DFT results

When LuAlO3 (Pmc21) is calculated with PBEsol (remark: without LO-TO splitting), the top zone-centre optical mode is 831 cm-1.
We ran GAM on Cu3Au-type VPt<sub>3</sub> (remark: without LO-TO splitting) and found that its top zone-centre optical mode is 207 cm-1.
We ran PBEsol on InGa<sub>3</sub>P<sub>2</sub>As<sub>2</sub> (P3m1, No. 156) (remark: without LO-TO splitting) and found that its top zone-centre optical mode is 362 cm-1.
When RhTeS2 (C2/m) (+0.8% biaxial strain in the (001) plane) is calculated with HSE06 (remark: without LO-TO splitting), the top zone-centre optical mode is 370 cm-1.
We ran PBEsol on Sc<sub>5</sub>Al<sub>2</sub>N<sub>7</sub> (R-3m, No. 166) (+1.5% biaxial strain parallel to (0001)) (remark: without LO-TO splitting) and found that its top zone-centre optical mode is 693 cm-1.
When B<sub>2</sub>Ga<sub>2</sub>Al<sub>3</sub>As<sub>7</sub> (R3m, No. 160) is calculated with PET-MAD-S 1.6 (machine-learned potential) (remark: without LO-TO splitting), the top zone-centre optical mode is 620 cm-1.
We ran PET-MAD-S 1.6+D3(BJ) (machine-learned potential) on SrBi<sub>2</sub>O<sub>4</sub> (C2/m, No. 12) (+1% uniaxial deformation along [001]) (remark: without LO-TO splitting) and found that its top zone-centre optical mode is 678 cm-1.
We ran r2SCAN on Cd<sub>5</sub>S<sub>3</sub>Te<sub>2</sub> (I-4m2, No. 119) (-1.5% uniaxial deformation along [001]) (remark: without LO-TO splitting) and found that its top zone-centre optical mode is 267 cm-1.
When orthorhombic cadmium diphosphide (-2.4% biaxial strain parallel to (001)) is calculated with r2SCAN (remark: without LO-TO splitting), the top zone-centre optical mode is 471 cm-1. Experiment gives unstrained CdP2 (P43212) a highest zone-centre phonon of 465.7 cm⁻¹ (single crystal, infrared reflectance).
When Mg5OSe4 (I-4m2) is calculated with r2SCAN (remark: without LO-TO splitting), the top zone-centre optical mode is 430 cm-1.
We ran MACE-MPA-0 (machine-learned potential) on alpha-tungsten carbide (+2.25% [0001]/[11-20] shear strain) (remark: without LO-TO splitting) and found that its top zone-centre optical mode is 620 cm-1.
When α-B (R-3m) (+1.2% biaxial strain in the (0001) plane) is calculated with r²SCAN+D4 (remark: without LO-TO splitting), the top zone-centre optical mode is 1185 cm-1.
When Ti<sub>2</sub>TaS<sub>5</sub>Se (P3m1, No. 156) (pressure: 3 GPa) is calculated with rVV10 (remark: without LO-TO splitting), the top zone-centre optical mode is 389 cm-1.
We ran PBEsol on Sr4PtAu (P4/mmm) (remark: without LO-TO splitting) and found that its top zone-centre optical mode is 142 cm-1.
We ran BEEF-vdW on nickel(II) sulfide (R-3m, No. 166) (remark: without LO-TO splitting) and found that its top zone-centre optical mode is 321 cm-1. In the lab, NiS (R3m) shows a highest zone-centre phonon of 370 cm⁻¹ (Raman).
When Au3BiTe4 (C2/m) is calculated with PBEsol (remark: without LO-TO splitting), the top zone-centre optical mode is 164 cm-1.
We ran r2SCAN on Sr<sub>2</sub>Bi<sub>2</sub>O<sub>7</sub> (Imma, No. 74) (remark: without LO-TO splitting) and found that its top zone-centre optical mode is 681 cm-1.
We ran PET-OMat-S (machine-learned potential) on TiWMoIr (F-43m, No. 216) (remark: without LO-TO splitting) and found that its top zone-centre optical mode is 238 cm-1.
When Sc<sub>3</sub>FeO (Pm-3m, No. 221) ((111) biaxial strain, ε<sub>∥</sub> = -1.5%, ε<sub>⊥</sub> = 0) is calculated with PET-OMat-S (machine-learned potential) (remark: without LO-TO splitting), the top zone-centre optical mode is 470 cm-1.
We ran SG4 on Ni<sub>3</sub>InSn<sub>2</sub> (P6/mmm, No. 191) (-3% biaxial strain parallel to (0001)) (remark: without LO-TO splitting) and found that its top zone-centre optical mode is 292 cm-1.
We ran PBEsol on MnFe2Pt3 (P2/m) (remark: not the ground state; without LO-TO splitting) and found that its top zone-centre optical mode is 252 cm-1.
When orthorhombic platinum silicide (Pnma, No. 62) (+2.25% [010]/[100] shear strain) is calculated with HSE06 (remark: without LO-TO splitting), the top zone-centre optical mode is 418 cm-1.
When TaW3 (Immm) (-2% biaxial strain in the (001) plane) is calculated with EAM (force field) (remark: without LO-TO splitting), the top zone-centre optical mode is 219 cm-1.
We ran PBEsol on LaIr<sub>2</sub>Zn<sub>2</sub> (I4/mmm, No. 139) (remark: without LO-TO splitting) and found that its top zone-centre optical mode is 241 cm-1.